Calculated properties

formula, symmetry, system, method, remark, result, measured
manganese(II) telluride, "Fm3̄m, no. 225", at 3 GPa, PET-OMat-S (machine-learned potential), -, atomic volume 23 Å^3/atom, "MnTe (P63/mmc) at ambient pressure: volume 25.70 Å³/atom (300 K, diffraction)"
D022 titanium trialuminide, -, +3% biaxial strain in the (001) plane, DFT (PBEsol), -, (001) out-of-plane strain -1.278 %, -
PdMg, "Pm3̄m, no. 221", on the lattice of PdAl, r2SCAN+SOC, -, "near-Fermi-level density of states (DOS, window half-width ≈ 0.2 eV) 0.414 states/eV per atom; avg. Fermi velocity vF 8.038 10⁵ m/s", -
WMoSe₂Te₂, "P3m1, no. 156", +0.75% biaxial strain in the (0001) plane, PBE+D3(BJ), -, "direction-averaged hole mass mh (harmonic mean) 0.974 m₀; strain energy per atom 1.358 meV/atom; average in-plane normal stress (+ tensile, − compressive) 1.387 GPa", -
NbMoSe2Te2, P-6m2, at 3 GPa, PBE+D3(BJ), -, volumetric strain -5.544 %, -
BaPbNb₂O₆, "P4/mmm, no. 123", -, SevenNet-l3i5 (machine-learned potential), -, lowest Γ-point phonon frequency excluding acoustic modes (imaginary reported as negative) 23.23 cm⁻¹, -
Se₃As₂S₁₁, "P1̄, no. 2", +0.8% uniaxial strain along [001], PBE+D3(BJ), -, atomic volume 23 Å^3/atom, -
Rb₂ClBr, "P4mm, no. 99", -, rSCAN, doubtful: it includes the strain energy of another functional's geometry, heat of formation -2.1 eV per atom, -
LaAl4, I4/mmm, -, RPBE, -, atomic volume 22 Å^3/atom, -
half-Heusler TiPtSn, -, -, PBE0, -, calculated bandgap 2.0 eV, -
B2 AuY, -, -, DFT (PBEsol), -, bulk modulus B 96 GPa, -
Nb8CN7, C2/m, "+1% uniaxial strain along [100], other dimensions held", DFT (r2SCAN), -, "near-Fermi-level density of states (DOS, window half-width ≈ 0.4 eV) 0.269 states/eV per atom; strain energy per atom 1.850 meV/atom; σ (uniaxial, tension positive) 5.784 GPa", -
Pd₂CuSn, "Pmm2, no. 25", -, DFT (PBEsol), -, "D_calc 10.83 g/cm³; nearest-neighbor distance averaged over all atoms 2.711 Å; lattice constant a 4.457 Å; b lattice parameter 5.594 Å; c-axis lattice parameter 4.858 Å; ⟨dNN⟩ (Pd site, 12-fold coordination) 2.782 Å", "Pd2CuSn (cabriite, Pmmm): density 11.1 g/cm³ (directly measured, natural mineral)"
CaPtCdSn, "Amm2, no. 38", -3% biaxial strain in the (010) plane, DFT (PBE), "doubtful: the k-mesh, or the interpolation on it, may be too coarse", "near-Fermi-level density of states (DOS, window half-width ≈ 0.2 eV) 0.315 states/eV per atom", -
TiSiO4, Cmmm, +1.5% uniaxial strain along [001], GW (G0W0@PBE), -, "calculated direct gap Eg,dir 2.865 eV", -
W₄TaSi₇, "Amm2, no. 38", at 4 GPa, DFT (r2SCAN), -, "near-Fermi-level density of states (DOS, window half-width ≈ 0.4 eV) 0.313 states/eV per atom", -